Calculated properties

crystal & space group & case & theory & remark & result & observed \\
\hline
AlNiAgPt & Pmmm, #47 & - & DFT-LDA & - & calculated energy gap 0.0 eV & - \\
NbCu & Pm-3m & - & LAK & - & mean magnitude of the group velocity on the Fermi surface 3.560 10⁵ m/s & - \\
WMoO₆ & P4/mmm, #123 & - & GGA-PBE & doubtful: the gap is so narrow that the bands may be inverted & electron effective mass 0.22 m_e & - \\
ZnCs₂SeSO₆ & R3̄m, #166 & -0.5% biaxial strain in the (0001) plane & DFT-LDA & - & strain energy per atom 0.413 meV atom⁻¹; average in-plane normal stress (+ tensile, − compressive) -0.861 GPa & - \\
CoPtFe₂ & Cmmm, #65 & - & EAM (force field) & - & volume 12 A^3/atom & - \\
Ru₆Ta₅Ti & P2/m, #10 & at 12 GPa & r²SCAN & - & volume 15 A^3/atom & - \\
LiH₂AlCO₅ & Imma, #74 & - & MACE-MPA-0 (machine-learned potential) & - & modulus of rigidity (Hill average) 22.15 GPa; Hill Young's modulus E_H 60.40 GPa; ν (Hill average) 0.363; polycrystalline longitudinal sound velocity 6.778 km s⁻¹; shear sound speed (polycrystalline) 3.139 km s⁻¹; Debye temperature from elastic wave velocities 497.9 K & - \\
FeCo & Imma, #74 & - & GGA-PBE & - & volume 11 A^3/atom & FeCo (Pm-3m): volume = 11.66 Å³/atom (diffraction) \\
niobium phosphide (NbP) & P6̄m2, #187 & on the lattice of MoP & SevenNet-0 (machine-learned potential) & - & frequency of the lowest Γ-point optical mode (negative values denote imaginary frequencies) 337.2 1/cm & - \\
CTe3S & Cm & - & DFT-LDA & - & calculated energy gap 0.0 eV & - \\
CaLaBi2O6 & Fm-3m & on the lattice of CaLaTi2O6 & GGA-PBE & - & mean nearest-neighbour distance 2.122 Å; mean bond length between the Bi site and its 6 nearest neighbours 1.960 Å & - \\
lead zirconate (PbZrO₃) & Amm2, #38 & -3% biaxial strain in the (100) plane & GGA-PBEsol & without LO-TO splitting & highest optical phonon frequency at Γ 635 1/cm & - \\
Al₁₀MoW & P312, #149 & at 4 GPa & RPBE+SOC & - & density of states within about 0.4 eV of the Fermi energy 0.192 states/eV per atom & - \\
PtSr₂O₂S₂ & I4/mmm, #139 & - & MACE-MPA-0 (machine-learned potential) & - & volume 19 A^3/atom & - \\
HfZr₂Pb₃O₉ & Amm2, #38 & - & PBE+U & doubtful & directionally averaged hole effective mass (harmonic mean) 0.601 m_e & - \\
Sn₃CuNi & P3m1, #156 & - & PET-OMat-S (machine-learned potential) & - & bulk elastic modulus 64 GPa & - \\
CuTi & R3̄m, #166 & - & EAM (force field) & doubtful: it relaxed to a cell whose proportions differ from the given one's by over 8% & bulk elastic modulus 90 GPa & - \\
indium monotelluride (InTe) & R3m, #160 & - & PBE+D3(BJ) & - & stiffness matrix element C33 32.57 GPa; stiffness matrix element C44 11.30 GPa & - \\
Sn₂PbBaO₆ & P4/mmm, #123 & at 5 GPa & PET-OMat-S (machine-learned potential) & - & volume 14 A^3/atom & - \\
ZrHfBa₂O₆ & P4/mmm, #123 & - & GGA-PBEsol & - & cell parameter a 4.164 Å; lattice constant c 8.330 Å; crystallographic density D_x 7.363 g/cm3; mean nearest-neighbour distance 2.249 Å & - \\
GeZrO₄ & Cmmm, #65 & - & DFT-LDA & - & calculated energy gap 1.4 eV & - \\
HgCdS₂ & P3m1, #156 & +1% uniaxial strain along [11-20] & DFT-LDA & - & strain energy per atom 0.347 meV atom⁻¹; uniaxial stress (+ tensile, − compressive) 0.455 GPa & - \\
Ca₃PCl₃ & Pm3̄m, #221 & - & PBEsol+D3(BJ) & - & directionally averaged hole effective mass (harmonic mean) 0.438 m_e & - \\
SnZnCu₂O₄ & P4mm, #99 & at 3 GPa & r2SCAN+D3(BJ) & - & density of states within about 0.2 eV of the Fermi energy 0.244 states/eV per atom & - \\
TiGeSi & C2/c & +1.6% biaxial strain in the (001) plane & PET-MAD-S 1.6 (machine-learned potential) & - & volume 15 A^3/atom & - \\
β-quartz germanium dioxide & P6₂22, #180 & - & r²SCAN & - & volume 16 A^3/atom & GeO2 (P42/mnm): volume = 9.26 Å³/atom (diffraction) \\
antimony selenoiodide (SbSeI) & Pnma, #62 & -0.5% uniaxial strain along [100] & PBE+D3(BJ) & doubtful & directionally averaged hole effective mass (harmonic mean) 0.680 m_e & - \\
Ti₂Cl₃I₃ & Pm, #6 & - & vdW-DF-cx & - & highest spin moment of any atom 0.001 μ_B & - \\
PdB & Pnma & - & r²SCAN & doubtful: it relaxed to a cell whose proportions differ from the given one's by over 8% & density of states within about 0.2 eV of the Fermi energy 0.332 states/eV per atom & - \\
WNbS₄ & - & 2D sheet & GFN1-xTB (tight binding) & - & density of states within about 0.2 eV of the Fermi energy 0.783 states/eV per atom & - \\
BiSbTe₃ & P3m1, #156 & +4.5% uniaxial strain along [11-20] & r2SCAN+D3(BJ) & - & strain energy per atom 10.50 meV atom⁻¹; uniaxial stress (+ tensile, − compressive) 2.188 GPa & - \\
Ni₈PtMn₃ & P4/mmm, #123 & +3.6% biaxial strain in the (001) plane & GGA-PBE & - & volume 12 A^3/atom & - \\